Calculated properties

In experiments on unstrained CaF2 (Fm-3m), the exciton binding energy is 1 eV (single crystal, from exciton peak to conduction band bottom, spectra accuracy about 0.6 eV, X-ray emission/quantum yield spectra) and the refractive index is 1.434 (at 589 nm). According to HSE06+BSE, fluorite calcium fluoride (+3% biaxial strain in the (110) plane) has a lowest direct exciton binding energy of 1.342 eV, a first bright exciton energy EX of 7.927 eV and an index of refraction at 589 nm (excitons included) of 1.565. At the HSE06 level, Zr₃TiO₈ (space group I-42m) (+0.8% biaxial strain in the (001) plane) shows a computed lowest direct band-gap energy E_dir of 5.185 eV. According to WC, BaCu₂O₂ (space group I4₁/amd) has a me* of 0.34 m₀. At the GGA-PBEsol level, Mg₂Zn₃SSe₄ (space group R3m) (-3% biaxial strain in the (10-10) plane) shows a me* of 0.15 m₀. At the mBEEF level, Mg2Y3Al (space group P-3m1) shows a mean atomic volume of 25.9 Å³/atom. At the r2SCAN+rVV10 level, Ni₃AgSn₂Sb (space group Cm) (+1.5% biaxial strain in the (100) plane) shows a mean atomic volume of 17.2 Å³/atom. According to GGA-PBEsol, cobalt phosphoselenide (CoPSe) (space group P2₁3) (on the lattice of CoPS) has a bulk modulus of 250 GPa. According to r²SCAN, HfW2TaC4 (space group C2/m) (on the lattice of TiW2TaC4) has an average nearest-neighbour interatomic distance of 2.166 Å and an avg. NN distance at the Hf site (6 neighbors) of 2.221 Å. At the SCAN0 level, AlSbSe (space group Cm) shows a computed bandgap of 2.35 eV. According to HSE06, TiMoAs2 (space group Pmc21) (remark: doubtful: it includes the strain energy of another functional's geometry) has a formation energy from the elements of -0.70 eV/atom. At the PBEsol+DMFT level, Mn₂FeCoC₄ (space group I-4) (-3.6% uniaxial strain along [001]) shows a largest screened d-shell local moment in the paramagnetic phase of 0.648 Bohr magnetons, a max. d-shell μ_inst of 1.942 Bohr magnetons and a quasiparticle mass enhancement 1/Z of 1.812. At the vdW-DF-C09 level, molybdenum(VI) oxide-II (+1.5% shear strain between [100] and [010]) (remark: doubtful) shows a me* of 0.94 m₀.